When Pt<sub>3</sub>Tl<sub>7</sub> in Im-3m, No. 229 is calculated with OFR2 (remark: doubtful), the density of states within about 0.4 eV of the Fermi level is 0.352 states/eV per atom. We ran SevenNet-l3i5 (machine-learned potential) on Rb<sub>2</sub>Sn<sub>2</sub>AsBi in P3m1, No. 156 (at the lattice parameters of Rb<sub>2</sub>Sn<sub>2</sub>SbBi) and found that its elastic constant C44 is 5.12 GPa, its Poisson's ratio (Hill average) is 0.255, its longitudinal speed of sound in a polycrystal is 1.904 km/s, its transverse speed of sound in a polycrystal is 1.093 km/s and its elastic Debye temperature is 103.8 K. We ran optB88-vdW on C<sub>5</sub>H<sub>4</sub>N<sub>2</sub>O<sub>2</sub> in P2<sub>1</sub>/m, No. 11 and found that its calculated band gap is 2.77 eV. We ran HSE06 on Re<sub>3</sub>Se<sub>2</sub>Te<sub>4</sub> in P-6m2, No. 187 and found that its net moment is 0.31 μB per atom. When InAlS<sub>3</sub> in R3c, No. 161 is calculated with HSE06@PBE, the calculated band gap is 2.63 eV. When As<sub>2</sub>SeSBr<sub>2</sub> in Pm, No. 6 is calculated with rev-vdW-DF2, the energy of formation is -0.43 eV per atom. When Ag<sub>3</sub>VS<sub>3</sub>Te in R3m, No. 160 is calculated with HSE06 (remark: doubtful), the mean electron mass is 4.10 electron masses. We ran HSE06+BSE on C<sub>6</sub>H<sub>2</sub>Br<sub>4</sub> in P2<sub>1</sub>/c, No. 14 and found that its binding energy of the lowest direct exciton is 1.340 eV and its refractive index at 589 nm with excitons is 2.154. We ran r²SCAN on Ti<sub>4</sub>CoS<sub>8</sub> in C2/m, No. 12 and found that its net moment is 0.11 μB per atom. When CH7N7O4 in Pc (at 4 GPa) is calculated with r2SCAN+D3(BJ) (remark: doubtful), the hole mass (harmonic mean over directions) is 4.840 m_e. When Cu<sub>2</sub>GeSe<sub>3</sub> in Cc, No. 9 (shear strain of +1.2% between the [100] and [010] directions) is calculated with r2SCAN0 (remark: doubtful), the calculated smallest direct gap is 1.226 eV. Experiment gives unstrained Cu2GeSe3 (Cc) a band gap of 0.81 eV (300 K, optical absorption edge). We ran BLYP on YAgAl in C2/m, No. 12 and found that its density of states within about 0.2 eV of the Fermi level is 0.599 states/eV per atom.